Q: What does optB86b-vdW give for pyrite-type RuTe₂?
A: The computed band gap is 0.00 eV.
Experimentally, it has a band gap of 0.39 eV (single crystal, optical absorption).